DFT (PBE) run on orthorhombic ScNiSi [Pnma, #62] finished: unit cell dimension a = 6.433 Å, length of lattice vector b = 4.014 Å, lattice parameter c = 6.960 Å, crystal density = 4.868 g/cm^3, avg. NN distance rNN = 2.482 Å, smallest interatomic separation = 2.341 Å; vs lab value: a = 6.38, b = 4.02, c = 6.93 Å (diffraction, on the paper's own axes)
DFT (PBEsol) run on rhombohedral MgZnSnGeO6 [R3, #146] finished: unit cell dimension a = 5.136 Å, lattice parameter c = 13.88 Å
DFT (PBEsol) run on trigonal Pd2AuSn2 [P3m1, #156] finished: unit cell dimension a = 4.442 Å, lattice parameter c = 5.609 Å, crystal density = 11.21 g/cm^3, avg. NN distance rNN = 2.688 Å, smallest interatomic separation = 2.608 Å
DFT (PBE) run on monoclinic PtNiGeSi [Pm, #6], zinc at the platinum position (Zn_{Pt}) (next to 2 Ge, 2 Ni, 2 Pt and 4 Si), 1 in 8 finished: unit cell dimension a = 5.402 Å, length of lattice vector b = 3.605 Å, lattice parameter c = 6.012 Å, doped-site bond distance d_avg, averaged over the 10 nearest neighbours = 2.685 Å, volume change per atom = 0.320 %
DFT (PBEsol) run on rhombohedral Si2CGe [R3m, #160], phosphorus at the carbon position (P_{C}), 1 in 7 (remark: doubtful) finished: unit cell dimension a = 3.497 Å, lattice parameter c = 17.74 Å, volume change per atom = 5.732 %
DFT (PBEsol) run on Hf3ZrO8 [Amm2] finished: unit cell dimension a = 3.572 Å, length of lattice vector b = 7.143 Å, lattice parameter c = 10.29 Å, crystal density = 9.542 g/cm^3, avg. NN distance rNN = 2.073 Å, average nearest-neighbor distance around Hf (CN = 8) = 2.208 Å
r²SCAN+D3(BJ) run on NbMo3S8 [Pmm2], P substituting for S (site 3 of 4), 6.25% P finished: unit cell dimension a = 3.226 Å, length of lattice vector b = 12.03 Å, lattice parameter c = 5.590 Å, doped-site bond distance d_avg, averaged over the 3 nearest neighbours = 2.409 Å, volume change per atom = -0.506 %
r²SCAN+D3(BJ) run on triclinic zirconium tetrachloride [P-1, #2], bromine at the chlorine position (Br_{Cl}) (1-fold site), 1 in 24 finished: unit cell dimension a = 6.223 Å, length of lattice vector b = 6.321 Å, lattice parameter c = 7.400 Å, average distance from the dopant atom to the nearest neighboring atom = 2.468 Å, volume change per atom = 1.045 %
DFT (PBE) run on rhombohedral Hf2PdAl3 [R-3m, #166], silver at the palladium position (Ag_{Pd}), 1 in 4 finished: unit cell dimension a = 5.327 Å, lattice parameter c = 12.67 Å, doped-site bond distance d_avg, averaged over the 6 nearest neighbours = 2.652 Å, volume change per atom = 0.721 %
DFT (r2SCAN) run on trigonal AuCuSn2 [P312, #149], silver at the copper position (Ag_{Cu}) (site 1 of 3), 16.7% Ag finished: unit cell dimension a = 7.389 Å, lattice parameter c = 5.373 Å, doped-site bond distance d_avg, averaged over the 8 nearest neighbours = 2.861 Å, volume change per atom = 1.701 %
DFT (PBE) run on rhombohedral vanadium(III) fluoride [R-3c, #167], hafnium at the vanadium position (Hf_{V}), 12.5% Hf finished: unit cell dimension a = 5.372 Å, lattice parameter c = 13.69 Å, doped-site bond distance d_avg, averaged over the 6 nearest neighbours = 2.010 Å, volume change per atom = 5.143 %
DFT (PBEsol) run on monoclinic ordered Zr0.5Ti0.5O2 [C2/m, #12], fluorine at the oxygen position (F_{O}) (site 1 of 4), 1 in 24 finished: unit cell dimension a = 10.83 Å, length of lattice vector b = 3.905 Å, lattice parameter c = 7.820 Å, doped-site bond distance d_avg, averaged over the 3 nearest neighbours = 2.129 Å, volume change per atom = 0.615 %